Computed values

PVO4 [#65], (001) plane strained biaxially by -1.2%; GGA-PBEsol; volume 8.4 Å³ per atom [expt.: unstrained PVO4 (Cmcm): volume = 10.65 Å³/atom (diffraction)]
Ag2Ni3Sn2 [#12], +1.5% uniaxial deformation along [010]; PET-OMat-S (machine-learned potential); volume 17.6 Å³ per atom
tetragonal SrRuO3 [#140], +1.2% uniaxial deformation along [100]; MACE-MPA-0 (machine-learned potential); volume 12.6 Å³ per atom [expt.: unstrained SrRuO3 (Pnma): volume = 12.08 Å³/atom (diffraction)]
Pt [#225], under 8 GPa; LAK; volume 15.5 Å³ per atom [expt.: Pt (Fm-3m) at ambient pressure: volume = 15.09 Å³/atom (diffraction)]
SiO2 [#64]; rigid-ion Morse (force field); volume 17.6 Å³ per atom [expt.: SiO2 (P3221): volume = 12.56 Å³/atom (diffraction)]
AuPdSn2 [#164]; PET-OMAD-S (machine-learned potential); volume 20.9 Å³ per atom
GePbCSn [Pmm2], at 4.5 GPa; rev-vdW-DF2; volume 23.1 Å³ per atom
Pb2TiSnO6 [#123]; GGA-PBEsol; volume 12.8 Å³ per atom
alpha-GeTe [#160]; PET-OMAD-S (machine-learned potential); volume 26.1 Å³ per atom [expt.: GeTe (Fm-3m): volume = 26.81 Å³/atom (diffraction)]
Zr2Ge2PF [#99]; PET-MAD-S 1.6 (machine-learned potential); volume 17.0 Å³ per atom
Cd6S2SeTe3 [Cm], -1% biaxial strain in the (001) plane; DFT-LDA; volume 28.6 Å³ per atom
TiNbAlC [P63mc]; GGA-PBEsol; volume 13.9 Å³ per atom
Hf3NbC2N2 [#8], -3% uniaxial deformation along [001]; GGA-PBE; volume 11.7 Å³ per atom
BiNbN2Cl2 [#65]; SevenNet-l3i5 (machine-learned potential); volume 19.2 Å³ per atom
CuMnSb [#119], -1% uniaxial deformation along [110]; PET-OMat-S (machine-learned potential); volume 18.9 Å³ per atom
wurtzite CdSe [#186]; r²SCAN+D3(BJ); volume 28.4 Å³ per atom [expt.: volume = 28.05 Å³/atom (diffraction)]
In2AlBAs4 [#8]; PET-OMAD-S (machine-learned potential); volume 22.8 Å³ per atom
ceria (CeO2), +2% uniaxial deformation along [110]; PET-OMat-S (machine-learned potential); volume 13.7 Å³ per atom [expt.: unstrained CeO2 (Fm-3m): volume = 13.18 Å³/atom (298 K, diffraction)]
rocksalt NiH; MACE-MPA-0 (machine-learned potential); volume 6.5 Å³ per atom
SnGeSi2O8 [Pmmm], +1.5% uniaxial strain along [010]; AM05; volume 9.5 Å³ per atom
SnSi3Ge4 [#38], (010) plane strained biaxially by -1%; GGA-PBE; volume 23.5 Å³ per atom
Fe2Co2PdPtMnNi [R3m], at 6 GPa; GGA-PBE; volume 12.6 Å³ per atom
cassiterite (SnO2), (110) plane strained biaxially by +1.2%; LAK; volume 12.5 Å³ per atom [expt.: unstrained SnO2 (P42/mnm): volume = 11.91 Å³/atom (diffraction)]
3R-MoS2 [R3m], -2% biaxial strain in the (0001) plane; PET-MAD-S 1.6+D3(BJ) (machine-learned potential); volume 17.2 Å³ per atom [expt.: unstrained MoS2 (R3m): volume = 17.68 Å³/atom (diffraction)]